Calculated properties

HfTi3CN (space group Amm2) by GGA-PBEsol → DOS within ~0.2 eV of E<sub>F</sub> 0.563 states/eV per atom
orthorhombic ordered Mg<sub>0.5</sub>Cd<sub>0.5</sub>SnO<sub>3</sub> (space group Pmn2<sub>1</sub>, #31), -1.5% biaxial strain in the (001) plane by MACE-MPA-0 (machine-learned potential) → mean atomic volume 11.7 Å3/atom
hexagonal ordered Si<sub>0.5</sub>Ge<sub>0.5</sub> (space group P6<sub>3</sub>/mmc, #194) by GFN1-xTB (tight binding) → B<sub>0</sub> 105 GPa
Mg3PAs (space group Pmm2), +3% biaxial strain in the (010) plane by SevenNet-l3i5 (machine-learned potential) → E<sub>strain</sub> 13.89 meV atom⁻¹, average in-plane stress (tensile positive) 3.082 GPa
PtZnSeTe (space group P4/mmm), -2.4% uniaxial strain along [110] by r2SCAN meta-GGA → lattice parameter a 3.833 Å, cell parameter along the c axis 5.463 Å, density 9.666 g cm⁻³, mean nearest-neighbor separation 2.667 Å, minimum first-shell coordination distance d<sub>min</sub> of Zn 2.667 Å, longest Zn bond length in the first coordination shell 2.753 Å
rhombohedral HfTaCSi (space group R3m, #160) by revPBE → DOS within ~0.2 eV of E<sub>F</sub> 0.599 states/eV per atom, mean Fermi velocity ⟨v<sub>F</sub>⟩ 4.299 10⁵ m/s
monoclinic hafnium oxide (space group P2<sub>1</sub>/c, #14) by GGA-PBE → mean atomic volume 11.7 Å3/atom [expt.: volume = 11.53 Å³/atom (diffraction)]
monoclinic Gd<sub>2</sub>NiCu<sub>4</sub>B<sub>4</sub> (space group C2/m, #12) by PBE+U → highest spin moment of any atom 6.920 Bohr magnetons
monoclinic GeSi<sub>2</sub>N<sub>4</sub> (space group Cc, #9), -2.4% uniaxial strain along [010], other dimensions held by HSE06@PBE → calculated band gap 4.96 eV
rock salt sodium bromide (space group Fm-3m, #225) by PBE+D3(BJ) → mean atomic volume 25.6 Å3/atom [expt.: volume = 26.64 Å³/atom (diffraction)]
Fe3RhCo2 (space group Pmma), +1.6% uniaxial strain along [001] by GGA-PBE → magnetic moment per atom 2.19 μB/atom
orthorhombic LuVIn (space group Fmm2, #42), +1.5% biaxial strain in the (010) plane by revPBE → magnetic moment per atom 0.00 μB/atom
rhombohedral ScAl<sub>3</sub>O<sub>6</sub> (space group R-3, #148) by r2SCAN meta-GGA → density 3.763 g cm⁻³, mean nearest-neighbor separation 1.879 Å, lattice parameter a 4.997 Å, cell parameter along the c axis 13.58 Å, mean distance between the scandium site and the 6 closest atoms 2.094 Å
trigonal InGaAlP<sub>3</sub> (space group P3m1, #156), +3% biaxial strain in the (0001) plane by GW (G0W0 from PBE) → calculated band gap 1.55 eV
monoclinic PtPdGe<sub>2</sub> (space group P2<sub>1</sub>, #4) by GGA-PBEsol → density 11.81 g cm⁻³, mean nearest-neighbor separation 2.553 Å, lattice parameter a 5.044 Å, lattice constant b 4.881 Å, cell parameter along the c axis 5.153 Å, β angle of the conventional unit cell 97.99 deg
rhombohedral BeZnS<sub>2</sub> (space group R3m, #160), +2% biaxial strain in the (0001) plane by GGA-PBEsol → static k value 8.6
Zn3GeO4 (space group Cm) by DFT-LDA (remark: doubtful: the gap is so narrow that the bands may be crossed or inverted) → calculated smallest direct gap 1.600 eV
MgZn4SSe4 (space group Imm2) by GGA-PBEsol → calculated band gap 1.47 eV
monoclinic ordered Bi<sub>2</sub>Se<sub>0.5</sub>S<sub>2.5</sub> (space group P2<sub>1</sub>/m, #11) by r2SCAN meta-GGA → average ε<sub>∞</sub> 13.47, direction-averaged n(0) 3.670
khatyrkite (Al<sub>2</sub>Cu) by GGA-PBEsol → heat of formation -0.18 eV per atom [expt.: formation enthalpy = -9.75 kcal/mol (298 K)]
Ga2AsSb (space group P3m1) by GGA-PBEsol → lattice parameter a 4.154 Å, cell parameter along the c axis 20.55 Å, density 5.451 g cm⁻³, mean nearest-neighbor separation 2.515 Å
In5As3Sb2 (space group R3m) by GGA-PBE → calculated band gap 0.00 eV [expt.: InAs0.6Sb0.4 (random alloy without CuPt ordering, F-43m): band gap = 0.12 eV (film, 13 K, photoluminescence)]
hexagonal GaPb<sub>3</sub> (space group P6<sub>3</sub>/mmc, #194), +1% biaxial strain in the (0001) plane by GGA-PBE → lattice parameter a 6.911 Å, cell parameter along the c axis 5.743 Å, density 9.664 g cm⁻³, mean nearest-neighbor separation 3.421 Å, minimum first-shell coordination distance d<sub>min</sub> of Ga 3.456 Å, longest Ga bond length in the first coordination shell 3.481 Å
hexagonal Ta<sub>2</sub>Co<sub>12</sub>P<sub>7</sub> (space group P-6, #174) by SevenNet-0 (machine-learned potential) → c<sub>44</sub> 57.72 GPa, Poisson's ratio (Hill) 0.398, longitudinal wave speed c<sub>L</sub> in a polycrystal 5.587 km s⁻¹, transverse sound velocity v<sub>t</sub> of the polycrystalline aggregate 2.297 km s⁻¹, Debye characteristic temperature from elastic data 344.0 K